Simulation summary

| Formula | Space group | System | Method | Remark | Result | lab value |
|---|---|---|---|---|---|---|
| PtAg2Au3 | P4mm | - | PBE | - | density of states at the Fermi level 0.344 states/eV per atom | - |
| Nb₃Ta₃As₂P₄ | No. 8 | ε_biax = -1% in the (001) plane | PET-OMAD-S (machine-learned potential) | - | volume 15.9 Å³/atom | - |
| body-centered cubic Ru | - | - | GFN1-xTB (tight binding) | - | volume 15.2 Å³/atom | Ru (P63/mmc): volume 13.55 Å³/atom (diffraction) |
| ZrTiN2 | P4/mmm | - | WC | - | volume 10.8 Å³/atom | - |
| ice VIII (H₂O) | - | - | revPBE+D3 | - | calculated band gap 5.80 eV | H2O (ice, P63/mmc): optical gap 7.4 eV (ultraviolet absorption edge) |
| Ga₃GdO₆ | No. 12 | - | PBE | - | formation energy -2.17 eV/atom | - |
| HfSiO4 | I-4m2 | - | LDA | - | formation energy -3.37 eV/atom | HfSiO4 (hafnon (zircon structure), I41/amd): formation enthalpy -2050.6 kJ/mol (298 K, drop solution calorimetry) |
| Hf2ZrSnS8 | P2/m | - | MACE-MPA-0+D3(BJ) (machine-learned potential) | - | volume 22.0 Å³/atom | - |
| W | P63/mmc | - | PBE | - | density 18.44 g/cm³; mean distance to the nearest neighbour 2.778 Å; lattice constant a 2.778 Å; lattice constant c 4.954 Å; mean distance from the W site to its 12 nearest neighbours 2.865 Å | W (bcc, Im-3m): density 19.3 g/cm³ (wire) |
| Sb4S3Te3 | C2/m | -2% biaxial strain in the (001) plane | PBE+D3(BJ) | - | energy relative to the unstrained cell 4.750 meV/atom; mean in-plane stress, positive in tension -1.387 GPa | - |
| ordered NiGe₀.₂₅Si₀.₇₅ | No. 6 | - | PET-OMat-S (machine-learned potential) | without LO-TO splitting | highest zone-center phonon frequency 393 cm-1 | - |
| Al₂GaInO₆ | No. 146 | 62% unlike-species pairs, R3 ordering | PBE0@PBE | - | calculated band gap 5.61 eV | - |
| InAlO3 | R3c | - | MACE-MPA-0+D3(BJ) (machine-learned potential) | - | volume 10.3 Å³/atom | - |
| GaAl | R-3m | - | PET-OMat-S (machine-learned potential) | - | formation energy 0.04 eV/atom | - |
| Mg2YNbO6 | Cc | - | PBE | - | volume 13.3 Å³/atom | - |
| GaInO₃ | No. 12 | - | PBEsol | - | mean electron effective mass 0.18 m_e | - |
| Si5GeN8 | Pm | +2.4% uniaxial strain along [010], other dimensions held | LDA | - | hole mass (harmonic mean over directions) 0.999 m_e | - |
| Pb3HfSn2O9 | Cmmm | on the lattice of Pb3HfTi2O9 | r²SCAN | doubtful | hole mass (harmonic mean over directions) 0.558 m_e | - |
| Al2NbSbO8 | Cm | - | PBEsol | - | shear modulus (Hill average) 75.56 GPa; Young's modulus (Hill average) 198.6 GPa; Poisson's ratio (Hill average) 0.314; longitudinal speed of sound in a polycrystal 7.750 km/s; transverse speed of sound in a polycrystal 4.032 km/s | - |
| ordered In₀.₇₅Ga₀.₂₅Se | No. 156 | - | GW (G0W0@PBEsol) | - | calculated band gap 0.90 eV | - |
| ordered Hf₀.₅Zr₀.₅O₂ | No. 65 | (001) in-plane biaxial strain of +1.5%, no out-of-plane cell relaxation | PBE | - | energy relative to the unstrained cell 6.924 meV/atom; mean in-plane stress, positive in tension 5.936 GPa | - |
| ScAlO3 | Pm-3m | - | MACE-MPA-0 (machine-learned potential) | - | shear modulus (Hill average) 124.8 GPa; Young's modulus (Hill average) 314.0 GPa; energy relative to the R-3c structure 319.8 meV/atom; Poisson's ratio (Hill average) 0.258; longitudinal speed of sound in a polycrystal 9.598 km/s; transverse speed of sound in a polycrystal 5.480 km/s | ScAlO3 (perovskite, Pnma): shear modulus 140 GPa (isotropic aggregate), longitudinal speed of sound 10.08 km/s (isotropic aggregate value), transverse speed of sound 5.72 km/s (isotropic aggregate value) |
| TiZrPb₂O₆ | No. 38 | (001) in-plane biaxial strain of -2.25%, no out-of-plane cell relaxation | PBE | - | mean distance to the nearest neighbour 2.028 Å; shortest distance from Pb to its first shell of neighbours 2.470 Å; longest distance from Pb to its first shell of neighbours 2.928 Å | - |
| Y2Zr2O7 | Fd-3m | -1.6% biaxial strain in the (001) plane | r²SCAN | - | volume 12.8 Å³/atom | - |
| WZrBi₂O₈ | No. 5 | ε_biax = +2.4% in the (010) plane | MACE-MPA-0 (machine-learned potential) | - | energy relative to the unstrained cell 11.43 meV/atom; mean in-plane stress, positive in tension 5.289 GPa | - |
| Hf2TeSeS2 | - | sheet, +0.5% biaxial strain in its plane | rSCAN | - | ionization energy 5.93 eV | - |
| GeSc₂Te₄ | - | two-dimensional (2D) nanosheet | PBEsol | - | electron affinity 4.56 eV | - |
| B1 KBr | - | pressure: 3 GPa | r²SCAN | - | mean electron effective mass 0.37 m_e | KBr (rock salt, Fm-3m) at ambient pressure: electron mass 0.71 m_e (polaron mass) |
| TaSiCSn | No. 8 | pressure: 0.5 GPa | r²SCAN | - | volume 16.8 Å³/atom | - |
| ZnPb3O4 | P4mm | on the lattice of ZnSn3O4 | r²SCAN+D3(BJ) | - | mean electron effective mass 0.46 m_e | - |
| Al₂ScInN₄ | No. 6 | - | PBEsol | doubtful | hole mass (harmonic mean over directions) 2.301 m_e | - |
| Nb₂VCN₂ | No. 5 | - | PET-MAD-S 1.6 (machine-learned potential) | without LO-TO splitting | highest zone-center phonon frequency 677 cm-1 | - |